Simulation summary

Within r2SCAN+D3(BJ), W3MoSe6Te2 (space group Pmm2) is found to have an a-axis length of 3.359 Å, a lattice parameter b of 13.41 Å and a c lattice constant of 5.811 Å. Within DFT-r2SCAN, W replacing vanadium (W_V) in BaHfV2O8 (space group P-3m1) (site fraction 1/6) is found to have an a-axis length of 5.664 Å, a c lattice constant of 7.298 Å, a mean dopant-site bond length (CN = 4) of 1.776 Å and a per-atom volume change ΔV/V_0 of 1.876 %. Within DFT-r2SCAN, Al substituting for Ge (site 4 of 5) in Ge15Si (space group Fmm2) (1 in 30) is found to have an a-axis length of 8.001 Å, a lattice parameter b of 7.988 Å, a c lattice constant of 22.71 Å, a mean dopant-site bond length (CN = 4) of 2.457 Å and a per-atom volume change ΔV/V_0 of 0.238 %. silver tetracyanoborate (space group P-43m) was studied in DFT-HSE06, where its a-axis length equals 5.787 Å. Experimentally, it has a = 5.732 Å (single crystal, single-crystal X-ray diffraction). TaWN (space group P4/nmm) was studied in DFT-r2SCAN, where its a-axis length equals 3.080 Å, its c lattice constant equals 7.854 Å, its calculated density equals 16.88 g/cm^3, its avg. NN distance r_NN equals 2.194 Å and its minimum nearest-neighbour distance equals 2.189 Å. Within DFT-r2SCAN, Ga replacing B (Ga_B) in In2AlBAs4 (space group Amm2) (site fraction 1/4) is found to have an a-axis length of 4.027 Å, a lattice parameter b of 8.061 Å, a c lattice constant of 11.61 Å, a mean dopant-site bond length (CN = 4) of 2.535 Å and a per-atom volume change ΔV/V_0 of 2.422 %. Within DFT-PBEsol, a (110) film of TiAuZn2 (about 9 Å thick) is found to have an a-axis length of 4.401 Å, a lattice parameter b of 6.224 Å, an avg. NN distance r_NN of 2.631 Å and a vertical height h between the lowest and highest atoms of 7.517 Å. Within DFT-r2SCAN, Ag5SbS4 (space group Cmc2_1) is found to have an a-axis length of 7.791 Å, a lattice parameter b of 12.39 Å and a c lattice constant of 8.802 Å. Experiment gives it a = 7.84, b = 12.47, c = 8.54 Å (diffraction, on the paper's own axes). La5Ag3 (space group P4/mmm) was studied in DFT-r2SCAN, where its a-axis length equals 3.836 Å, its c lattice constant equals 16.27 Å, its calculated density equals 7.062 g/cm^3, its avg. NN distance r_NN equals 3.281 Å and its minimum nearest-neighbour distance equals 3.263 Å. Mo5Cr3N8 (space group Pmm2) was studied in DFT-r2SCAN, where its a-axis length equals 2.806 Å, its lattice parameter b equals 10.96 Å and its c lattice constant equals 4.850 Å. A Zn-for-B substitution in cubic LiBC4N4 (space group P-43m) (site fraction 1/4) was studied in DFT-r2SCAN, where its a-axis length equals 5.597 Å, its mean dopant-site bond length (CN = 4) equals 1.961 Å and its per-atom volume change ΔV/V_0 equals 5.983 %. Within DFT-r2SCAN, Ga2SeTe2 (space group Cm) is found to have an a-axis length of 7.265 Å, a lattice parameter b of 12.22 Å, a c lattice constant of 4.145 Å, a calculated density of 5.207 g/cm^3, an avg. NN distance r_NN of 2.474 Å and a mean nearest-neighbour (NN) distance of selenium for a coordination number of 2 of 2.357 Å.